At the WC level, PbVN2 in R-3m (at 12 GPa) shows an average DOS within approximately ±0.2 eV of the Fermi level of 0.391 states/eV per atom and a Fermi-surface average of v_F of 4.116 10⁵ m/s.
At the SevenNet-l3i5 (machine-learned potential) level, Ba2TiSnO6 in No. 123 (12 GPa) shows a volume of 13.0 Å^3/atom.
At the mBJ level, CdHg2Te3 in No. 21 shows a calculated band gap of 0.63 eV.
According to AM05, VNbO4 in Cmmm (-2% biaxial strain in the (100) plane) has a magnetic moment of 0.30 Bohr magnetons per atom.
According to DFT (r2SCAN), GeWO5 in No. 107 has a calculated band gap of 2.07 eV.
At the revPBE level, AsNbO4 in Pna21 (remark: doubtful) shows a harmonic average of the effective mass of holes over crystal directions of 2.716 m_0.
At the PET-OMat-S (machine-learned potential) level, Ga2AlSbAs2 in No. 44 shows a minimum optical phonon frequency ω_min at the Γ point (imaginary modes negative) of 61.06 cm-1.
At the DFT (PBE) level, strontiofluorite (SrF2) shows a static dielectric constant κ of 7.6. As measured, it has a static permittivity of 6.465 (300 K, capacitance at 1 kHz).
At the hybrid DFT (HSE06) level, ordered Hg0.25Cd0.75S0.5Se0.5 in No. 156 (biaxial ε_∥ = +1%, (0001) plane) shows a calculated band gap of 0.88 eV.
At the MS2 level, ordered SrHf0.5Ti0.5O3 in No. 12 (remark: doubtful) shows a harmonic average of the effective mass of holes over crystal directions of 1.642 m_0.
At the DFT (r2SCAN) level, ordered SnHf0.5Ti0.5O3 in No. 38 shows a formation energy from the elements of -2.62 eV atom⁻¹.
According to DFT (PBE), a 2D form of ordered HfS0.5SeTe0.5 has an average DOS within approximately ±0.2 eV of the Fermi level of 0.194 states/eV per atom.